DFT results

With GGA-PBE, we obtain for C38-type AlMnGe a mean density of states in a window of roughly ±0.2 eV centred on EF of 0.513 states/eV per atom, a spin polarization ratio near the Fermi energy of -46.44 % and a maximum atom-resolved spin moment of 1.784 μ_B. Measurements on it find an ordered moment of 1.4 μB (powder, for Mn, neutron diffraction).